DFT results

r²SCAN run on wurtzite gallium mononitride in P63mc, neutral Ga vacancy, supercell of 36 atoms, under nitrogen-rich conditions (remark: doubtful: it includes the strain energy of another functional's geometry) finished: formation energy = 6.09 eV
GGA-PBE run on rocksalt zirconium(IV) carbide in Fm-3m, (110) surface plane, slab thickness = 8.3 Å finished: electronic density of states near the Fermi level (within about 0.2 eV) = 0.456 states/eV per atom
PBE+D3(BJ) run on HgZnS2 in R3m, (11-20) surface, 8.1 Å film (remark: doubtful: it includes the strain energy of another functional's geometry) finished: surface energy σ = 0.42 J m-2
GGA-PBEsol run on BiSbSe2Te, P substituting for Te in a sheet, 1 in 7 (remark: doubtful) finished: net magnetic moment of the simulation cell (spin only) = 0.388 μB, largest on-site spin moment = 0.026 μB
GGA-PBE run on TaMoW2CN3 in P3m1 finished: cell volume per atom = 10.5 Å3/atom
PW91 run on ε-FeSi-type nickel monosilicide, (001) surface plane, slab thickness = 11.3 Å finished: electronic density of states near the Fermi level (within about 0.2 eV) = 0.368 states/eV per atom
HSE06@PBE run on gamma-indium(II) selenide, 2D sheet, thickness of 3 layers finished: computed lowest direct bandgap = 1.463 eV [measured: bulk InSe (rhombohedral, R3m): smallest direct gap = 1.35 eV]
HSE06@PBE run on HfSSe in P2/m, 2D sheet, layer number N = 1 finished: EA = 4.81 eV
DFT-LDA run on Hf3ZrSe8 in P2/m, neutral Hf vacancy (site 1 of 3), 24-atom cell, from the pure elements (remark: doubtful: it includes the strain energy of another functional's geometry) finished: formation energy = 7.21 eV
PBE+D3(BJ) run on AlCu in Pmmn, (001) surface, 5.2 Å film (remark: doubtful: it includes the strain energy of another functional's geometry) finished: surface energy σ = 1.75 J m-2
PBE+D3(BJ) run on ordered In0.5Ga1.5O3 in Cm (remark: doubtful: it includes the strain energy of another functional's geometry) finished: formation energy from the elements = -1.79 eV atom⁻¹
r²SCAN run on ordered PtGe0.375Si0.625 in Cm, neutral antisite Ge on the Pt sublattice (site 5 of 6), 32-atom simulation cell, with respect to the elemental phases finished: formation energy = 3.28 eV
GGA-PBE run on silver monochloride in P63mc, (10-10) surface plane, slab thickness = 7.3 Å finished: EA = 4.65 eV [measured: AgCl (Fm-3m): electron affinity = 3 eV]
GGA-PBEsol run on ZrVP in Pnma, (001) surface plane, slab thickness = 11.7 Å finished: electronic density of states near the Fermi level (within about 0.2 eV) = 0.745 states/eV per atom
GGA-PBEsol run on SnGeSb2Te5 in Cm, (010) surface, 6.1 Å film finished: EA = 3.78 eV
HSE06@PBE run on Se5S in C2, neutral antisite S on the Se sublattice (site 2 of 3), 36-atom simulation cell finished: computed largest spacing between adjacent energy levels near the Fermi level = 1.259 eV, computed electronic gap between occupied and empty levels = 1.259 eV
DFT-LDA run on BiSb3Te6, neutral antisite Te on the Sb sublattice (site 1 of 3) in a sheet, 20-atom simulation cell (remark: doubtful) finished: net magnetic moment of the simulation cell (spin only) = 0.324 μB, largest on-site spin moment = 0.062 μB
GGA-PBEsol run on pyrochlore La2Ti2O7 in Fd-3m, neutral La vacancy, 44-atom cell (remark: doubtful: the moment doesn't fit the electron count, so bands are partly filled on this k-mesh) finished: net magnetic moment of the simulation cell (spin only) = 2.667 μB, largest on-site spin moment = 0.251 μB
rev-vdW-DF2 run on orthorhombic germanium(II) sulfide in Pnma finished: cell length a = 10.57 Å, lattice parameter b = 3.686 Å, cell length c = 4.277 Å, theoretical density = 4.175 g/cm3, mean distance to the closest neighbouring atom = 2.460 Å, mean interlayer spacing ⟨d⟩ = 5.283 Å [measured: a = 10.44, b = 3.65, c = 4.3 Å (diffraction, on the paper's own axes), density = 4.2 g/cm³ (orthorhombic, B16 type)]
r²SCAN run on InGa2Al3N6 in P1, neutral Ga vacancy (site 1 of 2), 24-atom simulation cell finished: mean radial displacement of the defect's first coordination shell (positive outward) = 0.232 Å, maximum atomic displacement in the host lattice = 0.282 Å
GGA-PBE run on HfZrC2 in P4/mmm finished: electronic density of states near the Fermi level (within about 0.2 eV) = 0.139 states/eV per atom
GGA-PBEsol run on YInTeSe in R3m finished: cell length a = 4.192 Å, cell length c = 23.33 Å, theoretical density = 5.756 g/cm3, mean distance to the closest neighbouring atom = 3.009 Å, minimum nearest-neighbour distance = 2.853 Å
r²SCAN run on RuPd2NiGe2 in P-4m2, neutral Ni vacancy, 24-atom simulation cell finished: electronic density of states near the Fermi level (within about 0.4 eV) = 0.524 states/eV per atom
GGA-PBE run on Ca6N2BiSb in Fm-3m finished: longitudinal sound velocity vl (polycrystalline) = 5.317 km s⁻¹, aggregate shear-wave velocity VS = 3.363 km s⁻¹, elastic Debye temperature θD = 384.8 K
PBE0@PBE run on Zr2GeSiO8 in I-4 finished: computed largest spacing between adjacent energy levels near the Fermi level = 6.801 eV, computed electronic gap between occupied and empty levels = 6.801 eV
r²SCAN run on MgHg2, (001)-oriented slab, slab thickness of about 14 Å, surface indexed in the ordered cell finished: electronic density of states near the Fermi level (within about 0.2 eV) = 0.368 states/eV per atom
PBEsol+D3(BJ) run on beta-gallium monoselenide, neutral Ga vacancy, supercell of 32 atoms, under selenium-rich conditions (remark: doubtful: it includes the strain energy of another functional's geometry) finished: formation energy = 1.55 eV
GGA-PBEsol run on Sn3Ge3Si4 in R3m finished: electronic density of states near the Fermi level (within about 0.4 eV) = 0.078 states/eV per atom
GGA-PBE run on AlB2-type YB2 in P6/mmm, (11-20) surface, 8.2 Å film finished: electronic density of states near the Fermi level (within about 0.2 eV) = 0.367 states/eV per atom
rev-vdW-DF2 run on ordered MoS0.5Se1.5 in Pmn21, 2D sheet, thickness of 2 layers (remark: doubtful) finished: EA = 4.61 eV
rSCAN run on Al2NP in R3m, (11-20) surface plane, slab thickness = 3.5 Å finished: computed lowest direct bandgap = 3.171 eV
HSE run on rocksalt sodium hydride finished: computed band-gap energy = 4.90 eV